At the DFT (LDA) level, FeCo2Ga (Fm-3m) shows a mean atomic volume of 10.8 Å³/atom. Experimentally, FeCo2Ga (Fm-3m) has a volume of 11.80 Å³/atom (diffraction).
At the PET-OMat-S (machine-learned potential) level, CoAl5 (P4/mmm) shows a mean atomic volume of 14.8 Å³/atom.
At the hybrid DFT (HSE06) level, MgGeO3 (R3) (R3 configuration, 88% heteroatomic pairs) shows a mean atomic volume of 9.5 Å³/atom. Experimentally, MgGeO3 (C2/c) has a volume of 10.88 Å³/atom (293 K, diffraction).
According to DFT (r2SCAN), CoRu3TaTi3 (P4mm) has a mean atomic volume of 14.5 Å³/atom.
According to DFT (r2SCAN), Hf2WSi2C5 (R3m) has a mean atomic volume of 13.0 Å³/atom.
According to r2SCAN+rVV10, Ag8Ge (I4/mmm) has a mean atomic volume of 17.0 Å³/atom.
At the PET-MAD-S 1.6 (machine-learned potential) level, Nb2W2CN2 (C2) (C2 order) shows a mean atomic volume of 11.6 Å³/atom.
At the DFT (r2SCAN) level, SrPt2Zn3 (Cmcm) shows a mean atomic volume of 19.0 Å³/atom.